DFT results

We ran r2SCAN on LaRuZn4 (F-43m, #216) and found that its DOS within ~0.2 eV of E_F is 0.577 states/eV per atom. When Ni3Sn-type Ti3In (+1% biaxial strain parallel to (0001)) is calculated with r2SCAN, the DOS within ~0.2 eV of E_F is 0.866 states/eV per atom, the strain energy is 2.050 meV per atom and the average in-plane stress (tensile positive) is 2.243 GPa. We ran optB88-vdW on TaRhCo4 (F-43m, #216) and found that its DOS within ~0.2 eV of E_F is 1.669 states/eV per atom, its electron spin polarization in an energy window around E_F is -63.66 % and its largest atomic spin magnetic moment is 1.314 Bohr magnetons. When InAl2C (R-3m) is calculated with HSE06, the DOS within ~0.2 eV of E_F is 0.108 states/eV per atom. When Ta3Fe2Au (P4/mmm) is calculated with r2SCAN (remark: doubtful: a missing or small moment may come from starting with too little spin, or none), the DOS within ~0.2 eV of E_F is 0.771 states/eV per atom. When Hf3Sn (Cmcm) is calculated with WC, the DOS within ~0.2 eV of E_F is 0.731 states/eV per atom. When Nb5Cu2 (I4/mmm, #139) is calculated with PBEsol, the DOS within ~0.2 eV of E_F is 0.935 states/eV per atom. We ran PBEsol on Co7In (Fm-3m) and found that its DOS within ~0.2 eV of E_F is 1.554 states/eV per atom, its electron spin polarization in an energy window around E_F is -75.10 % and its largest atomic spin magnetic moment is 1.638 Bohr magnetons. In the lab, unstrained Fe0.5Co0.5 (B2, Pm-3m) shows an ordered moment of 3 μB (for Fe, ordered alloy, approximate value, polarised neutron diffraction). We ran PBEsol on CoFe (C2/m) (+3% biaxial strain in the (001) plane) and found that its DOS within ~0.2 eV of E_F is 1.862 states/eV per atom, its avg. Fermi velocity v_F is 2.113 10⁵ m/s, its electron spin polarization in an energy window around E_F is 28.37 %, its largest atomic spin magnetic moment is 0.849 Bohr magnetons and its strain energy is 22.94 meV per atom. We ran LDA on 4H-elemental silver (+1% [11-20] uniaxial strain) and found that its DOS within ~0.2 eV of E_F is 0.279 states/eV per atom, its avg. Fermi velocity v_F is 13.58 10⁵ m/s, its strain energy is 0.522 meV per atom and its uniaxial tensile stress (negative in compression) is 0.820 GPa. When L12 Pt3Sn (Pm-3m) is calculated with LDA, the DOS within ~0.2 eV of E_F is 0.308 states/eV per atom and the avg. Fermi velocity v_F is 3.016 10⁵ m/s. We ran PBEsol on half-Heusler MgCuSb (F-43m, #216) (+3% biaxial strain parallel to (001)) and found that its DOS within ~0.2 eV of E_F is 0.152 states/eV per atom, its avg. Fermi velocity v_F is 6.420 10⁵ m/s, its strain energy is 12.32 meV per atom and its average in-plane stress (tensile positive) is 3.211 GPa. When SbPSe (P4/nmm, #129) is calculated with r2SCAN+D3(BJ) (remark: doubtful), the DOS within ~0.2 eV of E_F is 0.419 states/eV per atom. When TiTaMoCo (Imm2, #44) is calculated with vdW-DF-cx, the DOS within ~0.2 eV of E_F is 1.118 states/eV per atom, the avg. Fermi velocity v_F is 2.546 10⁵ m/s, the electron spin polarization in an energy window around E_F is 14.96 % and the largest atomic spin magnetic moment is 0.844 Bohr magnetons. As measured, USAs (P4/nmm) has an ordered moment of 1.24 μB (for U, by neutron scattering). We ran AM05 on USAs (P4/nmm, #129) and found that its DOS within ~0.2 eV of E_F is 1.677 states/eV per atom, its electron spin polarization in an energy window around E_F is 74.47 % and its largest atomic spin magnetic moment is 2.055 Bohr magnetons. We ran r2SCAN+rVV10 on CoRu2Sb (Fm-3m, #225) and found that its DOS within ~0.2 eV of E_F is 0.881 states/eV per atom, its avg. Fermi velocity v_F is 2.637 10⁵ m/s, its electron spin polarization in an energy window around E_F is -12.61 %, its largest atomic spin magnetic moment is 1.956 Bohr magnetons and its orbital magnetic moment of the most magnetic element is 0.097 Bohr magnetons. We ran HSE12 on CaTaO2 (C2/m, #12) and found that its DOS within ~0.2 eV of E_F is 0.168 states/eV per atom and its avg. Fermi velocity v_F is 9.396 10⁵ m/s. When Cu2InSn (Pmmn, #59) (geometry optimized from Pmmn) is calculated with LDA, the DOS within ~0.2 eV of E_F is 0.347 states/eV per atom. We ran PBEsol on delta-hafnium mononitride (+2.4% [111] uniaxial strain) and found that its DOS within ~0.2 eV of E_F is 0.303 states/eV per atom, its avg. Fermi velocity v_F is 10.62 10⁵ m/s, its strain energy is 6.305 meV per atom and its uniaxial tensile stress (negative in compression) is 7.771 GPa. When C40 vanadium disilicide (-1% [0001] uniaxial strain) is calculated with PBEsol, the DOS within ~0.2 eV of E_F is 0.569 states/eV per atom, the strain energy is 1.749 meV per atom and the uniaxial tensile stress (negative in compression) is -4.635 GPa. When VHfCN (R3m, #160) is calculated with rev-vdW-DF2, the DOS within ~0.2 eV of E_F is 0.453 states/eV per atom and the avg. Fermi velocity v_F is 3.950 10⁵ m/s. We ran HLE17 on In2S2Te (R3m, #160) (-2.25% strain along the [0001] axis, no transverse cell relaxation) and found that its DOS within ~0.2 eV of E_F is 0.232 states/eV per atom. As measured, Fe3Ga (Fm-3m) has an ordered moment of 1.5 μB (for Fe, 298 K, site A). We ran WC on D03 Fe3Ga (Fm-3m) and found that its DOS within ~0.2 eV of E_F is 0.856 states/eV per atom, its avg. Fermi velocity v_F is 2.519 10⁵ m/s, its electron spin polarization in an energy window around E_F is -38.02 % and its largest atomic spin magnetic moment is 2.357 Bohr magnetons. When ZrNiSi3 (Cmmm, #65) (at 12 GPa) is calculated with HSE06, the DOS within ~0.2 eV of E_F is 0.160 states/eV per atom. We ran LDA on Ba3Al2In4 (C2/m) (at 6 GPa) and found that its DOS within ~0.2 eV of E_F is 0.506 states/eV per atom. When Ta5Sb (Cmmm, #65) is calculated with PBEsol, the DOS within ~0.2 eV of E_F is 0.752 states/eV per atom and the total energy with respect to the P2/m structure is 4.41 meV per atom. We ran PBEsol on SnCN2 (P6_3/mmc, #194) and found that its DOS within ~0.2 eV of E_F is 0.059 states/eV per atom. We ran r2SCAN on CaRhO (P42/mmc) (on the lattice of CaRhN) and found that its DOS within ~0.2 eV of E_F is 0.581 states/eV per atom. When MnGe2 (I4/mmm, #139) is calculated with PBEsol+SOC, the DOS within ~0.2 eV of E_F is 0.398 states/eV per atom, the largest atomic spin magnetic moment is 1.134 Bohr magnetons and the magnitude of the largest atomic orbital magnetic moment is 0.011 Bohr magnetons. When Y3RhAgPdGa3 (P-6, #174) (+0.75% [11-20] uniaxial strain) is calculated with PBEsol, the DOS within ~0.2 eV of E_F is 0.781 states/eV per atom, the strain energy is 0.312 meV per atom and the uniaxial tensile stress (negative in compression) is 0.538 GPa. When PdIn (Pm-3m, #221) is calculated with rev-vdW-DF2, the DOS within ~0.2 eV of E_F is 0.383 states/eV per atom and the avg. Fermi velocity v_F is 9.268 10⁵ m/s. When Cr3W3Ge2 (R32, #155) (cell parameters taken from V3Cr3Ge2) is calculated with MS1, the DOS within ~0.2 eV of E_F is 0.533 states/eV per atom.